Computed values

GFN1-xTB (tight binding) run on 8H-carborundum (#186), uniaxially strained by -3% along [0001] finished: cell volume per atom = 11.1 A^3/atom [measured: unstrained SiC (8-layer polytype, P63mc): volume = 10.34 Å³/atom (diffraction)]
vdW-DF run on hexagonal RhCo (#187) finished: cell volume per atom = 13.5 A^3/atom
GGA-PBE run on monoclinic TaNbO5 (#11), under biaxial strain of +0.8% in the (001) plane finished: cell volume per atom = 14.3 A^3/atom
MACE-MPA-0 (machine-learned potential) run on hexagonal CaZn5 (#191) finished: cell volume per atom = 17.7 A^3/atom
PET-OMat-S (machine-learned potential) run on orthorhombic Cd3HgSe4 (#65) finished: cell volume per atom = 24.4 A^3/atom
r²SCAN run on wurtzite AlAs (P63mc) finished: cell volume per atom = 22.9 A^3/atom [measured: AlAs (F-43m): volume = 22.67 Å³/atom (diffraction)]
GGA-PBEsol run on rhombohedral Na2TaNO6 (#155) finished: cell volume per atom = 14.4 A^3/atom
GGA-PBE run on rock-salt cadmium(II) telluride (#225) finished: cell volume per atom = 28.8 A^3/atom [measured: CdTe (F-43m): volume = 34.01 Å³/atom (diffraction)]
rigid-ion Morse (force field) run on orthorhombic strontium zirconium oxide (#62) finished: cell volume per atom = 14.0 A^3/atom [measured: volume = 13.79 Å³/atom (diffraction)]
optB88-vdW run on AsF5 (P63/mmc) finished: cell volume per atom = 13.0 A^3/atom [measured: volume = 15.42 Å³/atom (diffraction)]
PET-OMat-S (machine-learned potential) run on rhombohedral SnGe3Te4 (#160) finished: cell volume per atom = 29.9 A^3/atom
GGA-PBE run on orthorhombic CSi11 (#25) finished: cell volume per atom = 18.6 A^3/atom
SevenNet-l3i5 (machine-learned potential) run on rhombohedral Li16Ta2N8O (#148) finished: cell volume per atom = 9.8 A^3/atom
GGA-PBEsol run on NiAs-type MnSe (P63/mmc), -1% biaxial strain in the (0001) plane finished: cell volume per atom = 17.4 A^3/atom [measured: unstrained MnSe (P63mc): volume = 24.70 Å³/atom (diffraction)]
PBE+U run on rhombohedral NaTi2Mn6O13 (#148) finished: cell volume per atom = 11.7 A^3/atom
MACE-MPA-0 (machine-learned potential) run on tetragonal Mg2Co3Ni3C2 (#115) finished: cell volume per atom = 10.9 A^3/atom